First-principles data

rhombohedral AlInO3 (space group #161), -0.5% equibiaxial strain in (0001) by rev-vdW-DF2 -> reciprocal of the direction-averaged inverse hole effective mass 2.469 m0
Sn3Se2Te (space group P-3m1), started as P3m1 by PET-OMAD-S (machine-learned potential) (remark: doubtful: it includes the strain energy of another functional's geometry) -> total-energy difference E − E_P-3m1 -0.03 meV atom⁻¹
rhombohedral Tl2LaNaI6 (space group #146) by PET-OMat-S (machine-learned potential) -> volume 47 Å3/atom
monoclinic InRbP (space group #12) by LDA -> volume 27 Å3/atom
tetragonal Hg3RhHf2 (space group #99) by MS2 -> reflectance at 589 nm 51.42 %, optical constant n at 589 nm 3.366, extinction coefficient κ (λ = 589 nm) 2.941, optical constant n at 193 nm 1.114, extinction coefficient κ (λ = 193 nm) 1.978
rhombohedral PtCe (space group #166) by PET-OMat-S (machine-learned potential) -> volume 20 Å3/atom [measured: PtCe (Cmcm): volume = 23.78 Å³/atom (diffraction)]
Ti2InAl (space group P4/mmm), +1.6% biaxial strain in the (100) plane, other dimensions held by HSE06 -> near-Fermi-level density of states (DOS, window half-width ≈ 0.2 eV) 0.551 states/eV per atom, average electron speed at the Fermi level 4.284 10⁵ m/s, E_strained − E_unstrained 7.250 meV atom⁻¹, mean biaxial stress (tension positive) 3.913 GPa
Ti2WHf3 (space group P4/mmm) by vdW-DF-cx -> calculated band-gap energy 0.0 eV
orthorhombic Pb3GaPd2 (space group #42) by PBEsol -> volume 21 Å3/atom
rhombohedral Al4HgCaGe2 (space group #166) by BEEF-vdW -> formation enthalpy -0.1 eV/atom
monoclinic Cu4AgCo3 (space group #8) by r2SCAN -> magnetic moment per atom 0.7 μ_B/atom
monoclinic Se (space group #4) by GW (G0W0@r²SCAN) -> calculated band-gap energy 0.9 eV [measured: Se (trigonal): band gap = 1.8 eV (300 K, direct)]
monoclinic LaC2 (space group #12) by r²SCAN+SOC -> calculated band-gap energy 0.0 eV [measured: LaC2 (phase not stated): band gap = 0 eV (a metal, no gap)]
Ce2FeGe4 (space group Amm2) by PBEsol -> near-Fermi-level density of states (DOS, window half-width ≈ 0.2 eV) 1.456 states/eV per atom, spin polarization near the Fermi level -20.71 %, largest local magnetic moment (spin contribution) 0.918 μB
InAl4N2P3 (space group R3m), +2% biaxial strain in the (0001) plane, other dimensions held by B1WC -> calculated min. direct gap 0.674 eV
triclinic Ga5NPAs3 (space group #1), ordered P1 structure with 40% unlike-atom pairs by PET-OMat-S (machine-learned potential) -> formation enthalpy -0.3 eV/atom
tetragonal CoRhMo2 (space group #123) by RPA@r²SCAN -> formation enthalpy 0.0 eV/atom
monoclinic Ga2In2STe5 (space group #8), +1.5% equibiaxial strain in (100) by PBEsol -> volume 32 Å3/atom
monoclinic Pt4Sr3BaTe4 (space group #12) by HSE06 -> volume 27 Å3/atom
cubic PtRuP (space group #216), -1% equibiaxial strain in (110) by LAK -> calculated band-gap energy 0.0 eV
rhombohedral Pb7S2SeTe4 (space group #160) by PBEsol -> calculated min. direct gap 0.431 eV
AgPS2 (space group P4mm) by MACE-MPA-0 (machine-learned potential) -> formation enthalpy 0.0 eV/atom
cubic Cu4CoHf (space group #216) by PBEsol -> formation enthalpy -0.1 eV/atom
In3AlAs2Sb2 (space group P3m1) by r2SCAN -> calculated band-gap energy 0.0 eV
hexagonal In5PdY3 (space group #189) by r²SCAN-L -> near-Fermi-level density of states (DOS, window half-width ≈ 0.2 eV) 0.319 states/eV per atom
orthorhombic Ti3WO8 (space group #71), +2.4% equibiaxial strain in (001) by PBEsol -> magnetic moment per atom 0.1 μ_B/atom
tetragonal TiHfSi2O8 (space group #119) by SevenNet-l3i5+D3(BJ) (machine-learned potential) -> volume 10 Å3/atom
tetragonal Sr2OPo (space group #129) by PET-MAD-S 1.6 (machine-learned potential) -> lowest Γ-point phonon frequency excluding acoustic modes (imaginary reported as negative) 38.36 cm⁻¹
monoclinic Li5AsO5 (space group #12) by HSE06 -> mean distance d_avg of the 6 nearest atoms from the As site 1.852 angstrom
monoclinic Sn2CuYS4 (space group #10) by r2SCAN -> calculated band-gap energy 0.7 eV
rhombohedral SiCl3 (space group #148) by optB88-vdW (remark: doubtful) -> m_e* 1.61 m0
tetragonal GaNaGeSe4 (space group #82) by PBEsol -> density ρ 4.284 g cm⁻³, average distance from each atom to its closest neighbor 2.457 angstrom, cell length a 6.423 angstrom, lattice parameter c 9.043 angstrom, mean distance d_avg of the 4 nearest atoms from the Na site 2.905 angstrom